YbAg (Pm-3m): calculated and measured properties

Volume. Measurements give 24.89 Å³/atom (diffraction). Calculations give 23.09 Å³/atom with r2SCAN+rVV10, 23.66 Å³/atom with r²SCAN and 24.62 Å³/atom with GGA-PBE.

Density. In the lab it is 9.36 g/cm³ (high-temperature form, CsCl type, X-ray density, X-ray diffraction). Calculations give 10.1 g/cm³ with r2SCAN+rVV10, 9.86 g/cm³ with r²SCAN and 9.47 g/cm³ with GGA-PBE.